Q: What does hybrid DFT (HSE06) give for monoclinic Al₂GaB₂N₅ (Cm)?
A: The calculated bandgap energy is 4.30 eV.

Task: estimate the hybrid DFT (HSE06) result for thortveitite (Sc2Si2O7) (C2/m) (+1.2% biaxial strain in the (001) plane).
Answer: calculated bandgap energy 6.34 eV

Task: estimate the hybrid DFT (HSE06) result for Ba2N2F (C2/c) (+1% biaxial strain in the (001) plane) (remark: doubtful: a missing or small moment may come from starting with too little spin, or none).
Answer: calculated bandgap energy 0.00 eV

Task: estimate the hybrid DFT (HSE06) result for rhombohedral GaHf₂C (R-3m) (+1.5% strain along the [11-20] axis, no transverse cell relaxation).
Answer: calculated bandgap energy 0.00 eV

Q: What does hybrid DFT (HSE06) give for cubic IrPTe (P2₁3)?
A: The calculated bandgap energy is 1.53 eV.

Task: estimate the hybrid DFT (HSE06) result for orthorhombic AgRuMo₄W₂ (Pmmm).
Answer: calculated bandgap energy 0.00 eV

Q: What does DFT-LDA give for AgSCO3F3 (R-3)?
A: The calculated bandgap energy is 2.66 eV.

Task: estimate the hybrid DFT (HSE06) result for rhombohedral InFrSe₂ (R-3m).
Answer: calculated bandgap energy 1.68 eV

Q: What does DFT-LDA give for CaMgGe (P63/mmc) (on the lattice of CaZnGe)?
A: The calculated bandgap energy is 0.00 eV.

Task: estimate the WC result for trigonal Zn₂CaAs₂ (P-3m1) (-3% isotropic strain within the (0001) plane).
Answer: calculated bandgap energy 0.63 eV

Q: What does hybrid DFT (HSE06) give for hexagonal AgCuLa₂Ge₂ (P-6m2)?
A: The calculated bandgap energy is 0.00 eV.

Q: What does HSE12 give for monoclinic Hg₂SnTeSSe (P2₁)?
A: The calculated bandgap energy is 1.67 eV.

Task: estimate the DD-RSH-CAM result for orthorhombic BiCdSr₂Sb (Cmc2₁).
Answer: calculated bandgap energy 0.79 eV

Task: estimate the MGGAC result for Ag2ZrCl6 (R-3) (+2% biaxial strain in the (0001) plane, other dimensions held).
Answer: calculated bandgap energy 3.07 eV

Q: What does DFT-LDA give for YScIn2N4 (R-3m) (+1.6% uniaxial strain along [0001])?
A: The calculated bandgap energy is 1.76 eV.

Experimentally, unstrained VLuO4 (I41/amd) has a band gap of 3.79 eV (normal-incidence reflectance maximum).
Task: estimate the TPSSh result for scheelite VLuO₄ (under biaxial strain of +2.4% in the (110) plane, other dimensions fixed).
Answer: calculated bandgap energy 3.50 eV

Task: estimate the hybrid DFT (HSE06) result for SrMgTi2N4 (P4mm).
Answer: calculated bandgap energy 1.92 eV

Task: estimate the hybrid DFT (HSE06) result for trigonal In₂V₄CO (P-3m1).
Answer: calculated bandgap energy 0.00 eV

Task: estimate the EV93 result for hexagonal Ca₃As₂P (P-62m).
Answer: calculated bandgap energy 0.16 eV

Q: What does WC give for rhombohedral Ga₇P₃Bi₃Sb (R3m)?
A: The calculated bandgap energy is 0.00 eV.

Q: What does PBE0 give for Hf3S5Te (P31m)?
A: The calculated bandgap energy is 2.15 eV.

Task: estimate the BLYP result for orthorhombic Ir₄Nb₃TaLa₂ (C222).
Answer: calculated bandgap energy 0.00 eV

Task: estimate the GW (G0W0 from PBE) result for tetragonal MgC₂ (P4₂/mnm).
Answer: calculated bandgap energy 4.29 eV

As measured, IrGe (phase not stated) has a band gap of 0 eV (a metal, no gap).
Q: What does hybrid DFT (HSE06) give for IrGe (P4/nmm)?
A: The calculated bandgap energy is 0.00 eV.

Q: What does GW (G0W0 from PBE) give for tetragonal ZnBeS₂ (P-4m2)?
A: The calculated bandgap energy is 4.27 eV.

Q: What does AM05 give for tetragonal Ga₂CuPt₄Y (P4/mmm)?
A: The calculated bandgap energy is 0.00 eV.

Task: estimate the HSE12s result for tetragonal Au₃GeBi₂ (I4/mmm).
Answer: calculated bandgap energy 0.00 eV

Q: What does vdW-DF-cx give for monoclinic AuAgS (P2₁/m) (-1% isotropic strain within the (100) plane)?
A: The calculated bandgap energy is 0.29 eV.

Q: What does DFT-LDA give for RbAu3Si (R3m) (+1% biaxial strain in the (11-20) plane)?
A: The calculated bandgap energy is 0.00 eV.

Task: estimate the DFT-LDA result for Ni2In-type CoMnGe (+1.6% isotropic strain within the (10-10) plane).
Answer: calculated bandgap energy 0.00 eV

Q: What does r2SCAN-L give for tetragonal LiRu₃Si₂ (P4/mmm)?
A: The calculated bandgap energy is 0.00 eV.

Task: estimate the r2SCAN0 result for Rb2TlInO4 (P2/m) (+1% biaxial strain in the (010) plane).
Answer: calculated bandgap energy 3.44 eV